Calculated properties

Within Stillinger-Weber (force field), Cd4Hg2Se4TeS (Cm) is found to have a mean atomic volume of 28.2 Å^3/atom.
ordered TiTa2.5Nb0.5 (I4/mmm) was studied in optB88-vdW, where its mean atomic volume equals 17.8 Å^3/atom.
BaMgCu2Al2 (P-3m1) was studied in HISS+SOC, where its mean atomic volume equals 22.0 Å^3/atom.
Within optB86b-vdW, KAgAcScSe4 (P2/m) is found to have a mean atomic volume of 27.0 Å^3/atom.
AgIn2 (Fm-3m) was studied in DFT (PBEsol), where its mean atomic volume equals 23.5 Å^3/atom. In experiments on AgIn2 (I4/mcm), the volume is 22.17 Å³/atom (diffraction).
Within DFT (PBEsol), Cs2SnHgI6 (R-3) is found to have a mean atomic volume of 43.2 Å^3/atom.
Within BLYP, HfCu4Au (F-43m) is found to have a mean atomic volume of 14.8 Å^3/atom.
Y2PtP (Amm2) was studied in BEEF-vdW, where its mean atomic volume equals 21.8 Å^3/atom.
Within MACE-MPA-0 (machine-learned potential), Cd2SnSiAs4 (I-42m) (+2.4% uniaxial strain along [100]) is found to have a mean atomic volume of 27.3 Å^3/atom.
half-Heusler HfPtGe was studied in rSCAN, where its mean atomic volume equals 19.2 Å^3/atom.
Within vdW-DF2, TaNb2N3 (P31m) is found to have a mean atomic volume of 14.0 Å^3/atom.
BaMg2Cu2 (I4/mmm) was studied in DFT (PBEsol), where its mean atomic volume equals 22.7 Å^3/atom.
ordered ZnSe0.75Te0.25 (Cm) was studied in PBEsol+D3, where its mean atomic volume equals 23.1 Å^3/atom.
magnesium sulfide (MgS) (P4_2/mnm) was studied in PET-OMat-S+D3(BJ) (machine-learned potential), where its mean atomic volume equals 23.1 Å^3/atom. In experiments on MgS (Fm-3m), the volume is 17.61 Å³/atom (diffraction).
Within N12, Li6YLuAs4 (C2/m) is found to have a mean atomic volume of 16.4 Å^3/atom.
K3Sc3Te5Se (Cm) was studied in TM, where its mean atomic volume equals 30.7 Å^3/atom.
Within SevenNet-l3i5+D3(BJ) (machine-learned potential), Cu2InBSe4 (I-4) is found to have a mean atomic volume of 20.5 Å^3/atom.
Within DFT (PBEsol), RbCsAg3AuSb2 (Cm) is found to have a mean atomic volume of 36.5 Å^3/atom.
NbPt3 (Pm-3m) was studied in r²SCAN+SOC, where its mean atomic volume equals 15.7 Å^3/atom. In experiments on NbPt3 (P21/m), the volume is 15.35 Å³/atom (diffraction).
TaRe (Pm-3m) was studied in r2SCAN meta-GGA, where its mean atomic volume equals 16.2 Å^3/atom.
Within r²SCAN+SOC, In4GeS3 (I4/mmm) is found to have a mean atomic volume of 22.1 Å^3/atom.
LiCaP (P6_3/mmc) was studied in PBEsol+D3, where its mean atomic volume equals 18.3 Å^3/atom.
Within rSCAN, CsRbSe (F-43m) is found to have a mean atomic volume of 47.1 Å^3/atom.
ZrHfMo (I4mm) was studied in r²SCAN+rVV10, where its mean atomic volume equals 19.9 Å^3/atom.